Calculations on Li3Ba2NbN4 (space group C2/c) with r2SCAN yield a Ba 5p electron count per atom (filled states) of 5.9, an occupied Ba 5p band center relative to the valence band maximum of -12.06 eV, a Nb 4d electron count per atom (filled states) of 3.4, an occupied Nb 4d band center relative to the valence band maximum of -2.36 eV, a N 2p electron count per atom (filled states) of 4.5 and an occupied N 2p band center relative to the valence band maximum of -1.33 eV.
Calculations on TiPt$_4$In (space group Cmcm) with r2SCAN yield an average Bader volume of Ti of 9.1 Å3, an average Bader volume of Pt of 18.7 Å3 and an average Bader volume of In of 17.0 Å3.
With r2SCAN, we obtain for Sc$_2$TiAl$_3$ (space group Imma) an average Bader volume of Sc of 12.5 Å3, an average Bader volume of Ti of 13.9 Å3 and an average Bader volume of Al of 23.4 Å3.
Calculations on NaIrF$_5$ (space group C2/c) with HSE06 yield a calculated energy band gap of 2.36 eV.
With r2SCAN, we obtain for La$_5$Ag (space group Cm) a magnetic polarization J of 0.002 T and a spin polarization at E$_F$ of 0.0 %.
With r²SCAN+rVV10, we obtain for CsRhP$_2$S$_7$ (space group C2) a hole eff. mass (4° from a) of 2.2 m_0, a hole effective mass at 4 degrees from the direction perpendicular to the ab plane of 4.7 m_0 and a hole effective mass along the b axis of 6.9 m_0.
With r2SCAN, we obtain for Sc$_2$AgSn (space group Fm$\bar{3}$m) a density of states at the Fermi level of 0.49 per eV per atom.
Calculations on KNpN$_2$ (space group C2/m) with HSE06 yield a calculated lowest direct bandgap of 2.95 eV.
With r2SCAN, we obtain for MgNi$_7$As$_2$ (space group I4/mmm) a ⟨q$_{Bader}$⟩(Mg) of 1.59 e, a ⟨q$_{Bader}$⟩(Ni) of -0.16 e and a ⟨q$_{Bader}$⟩(As) of -0.24 e.
With r²SCAN+rVV10, we obtain for MnTa2S6 (space group C2/m) a heat of formation of -1.03 eV per atom.
Calculations on Pt$_5$GeAs (space group P4/mmm) with r2SCAN yield a modulus of rigidity (G) of 19.3 GPa, a modulus of elasticity of 56.2 GPa, a Poisson ratio (ν) of 0.45, a mass density of 16.7 g cm⁻³, a bulk modulus under hydrostatic loading of 201 GPa and an A$_U$ of 21.
With r²SCAN+U shifted to the HSE06 gap, we obtain for CsInUBr6 (space group P-31c) a n$_∞$ of 1.77, a high-frequency dielectric constant ε$_∞$ of 3.13, an index of refraction at 589 nm of 1.84, a long-wavelength birefringence of 0.067, a birefringence value (Δn) at λ = 589 nm of 0.102 and a direct absorption edge (α = 1 μm⁻¹) of 2.58 eV.
With r2SCAN, we obtain for K$_4$Ge$_2$O[B$_4$O$_8$(OH)]$_2$ (space group C2/c) a calculated lowest direct bandgap of 5.01 eV.
With r2SCAN, we obtain for YVN$_2$ (space group P6$_3$/mmc) a m*$_{DOS}$ (electrons) of 3.0 m_0, an effective DOS N$_c$ (T = 300 K) of 1.3e+20 cm⁻³, an energy difference from the first conduction band to the next with the same spin of 0.00 eV, an effective hole mass of 0.65 m_0, a m*$_{DOS}$,h of 0.88 m_0 and an effective density of states in the valence band at 300 K of 2.1e+19 cm⁻³.
As measured, TiCl2 (P-3m1) has a formation enthalpy of -123 kcal/mol (298 K). With r²SCAN+U+rVV10, we obtain for TiCl$_2$ (space group Pc) a heat of formation of -1.77 eV per atom.
With r²SCAN+rVV10, we obtain for the 121Sb Mössbauer spectrum of La$_6$SnSb$_5$ (space group C2/m) an average isomer shift relative to InSb of 0.92 mm/s.
With r2SCAN, we obtain for Sr$_3$AgGa$_2$ (space group Cmmm) a volume per atom of 29.3 Å³/atom.
With r²SCAN+rVV10, we obtain for K$_2$CuGeBr$_5$ (space group Cmc2$_1$) a ⟨q$_{Bader}$⟩(K) of 0.84 e, a ⟨q$_{Bader}$⟩(Cu) of 0.50 e, a ⟨q$_{Bader}$⟩(Ge) of 1.01 e and a ⟨q$_{Bader}$⟩(Br) of -0.64 e.
Calculations on SrZnSn$_2$ (space group P2$_1$/m) with r2SCAN yield an average Bader volume of Sr of 21.2 Å3, an average Bader volume of Zn of 20.2 Å3 and an average Bader volume of Sn of 34.0 Å3.
With r²SCAN+rVV10, we obtain for La8SiBi3Te4 (space group R-3m) a reflectance at a wavelength of 450 nm of 34 %, a reflectance at a wavelength of 550 nm of 33 %, a reflectance at a wavelength of 633 nm of 31 % and a reflectance at a wavelength of 650 nm of 31 %.
Calculations on Rb$_4$CuCd$_3$F$_{12}$ (space group I4/mmm) with r2SCAN yield a magnetic polarization J of 0.036 T.
With r2SCAN, we obtain for ZrCo$_3$B$_2$ (space group R$\bar{3}$m) a worst-axis resistivity scaling figure of merit ρ$_0$ × λ of 31.0 ×10⁻¹⁶ Ω m².
In the lab, TaF5 (C2/m) shows a volume of 14.23 Å³/atom (diffraction). Calculations on TaF5 (space group P21/c) with r²SCAN+rVV10 yield a volume per atom of 13.8 Å³/atom.
With r2SCAN, we obtain for Sr$_3$Pt$_2$Cu$_4$ (space group C2/m) a volume-specific absorption cross-section σ$_{abs}$/V of a small sphere in H₂O (400–700 nm) of 17 μm²/μm³ and a volume-specific absorption cross-section σ$_{abs}$/V of a small sphere in H₂O (700–1350 nm) of 11 μm²/μm³.